First-principles data

Calculations on trigonal MgTe₂Zn (space group P3m1) with SevenNet-l3i5 (machine-learned potential) yield an atomic volume of 32 Å^3/atom.

With MACE-MPA-0 (machine-learned potential), we obtain for orthorhombic AsGa₂Rh₅ (space group Pbam) (biaxially strained by +1.5% in the (100) plane) an atomic volume of 14 Å^3/atom.

Calculations on trigonal HfS₃SeSn (space group P3m1) with GGA-PBE yield a m_e* of 0.44 m0.

Calculations on a 2D slab of Mo₂S₃Se (uniaxially strained by +1.6% along a shortest lattice vector, transverse dimensions unchanged) with HSE06@PBE yield a calculated band-gap energy of 2.1 eV.

With HSE06@PBE, we obtain for trigonal CdMgO₆Zn₄ (space group P3m1) (biaxially strained by +1.6% in the (0001) plane) a calculated smallest direct gap of 1.915 eV.

With SevenNet-l3i5 (machine-learned potential), we obtain for GeGaSbS4 (space group I-4m2) a softest optical mode frequency at q = 0 (negative if unstable) of -187.7 1/cm.

With MACE-MPA-0 (machine-learned potential), we obtain for hexagonal GaGeLu (space group P6̄m2) an atomic volume of 20 Å^3/atom.

With GGA-PBEsol, we obtain for CsKMgSe2 (space group P-4m2) an ε(0) of 9.

With r2SCAN meta-GGA, we obtain for orthorhombic AlGaN₂ (space group Ima2) (remark: doubtful: it includes the strain energy of another functional's geometry) a formation energy per atom of -1.1 eV atom⁻¹.

Calculations on cubic disodium peroxide (space group Pm3̄m) with GGA-PBE yield an atomic volume of 12 Å^3/atom. Experiment gives NaO (P-62m) a volume of 12.40 Å³/atom (diffraction).

Calculations on hexagonal Co₁₂Er₂P₇ (space group P6̄) with GGA-PBE yield an atomic volume of 12 Å^3/atom.

Calculations on monoclinic AlAsIn₂Sb₂ (space group Cm) with GGA-PBEsol (remark: doubtful: the gap is so narrow that the bands may be crossed or inverted) yield a calculated band-gap energy of 0.1 eV.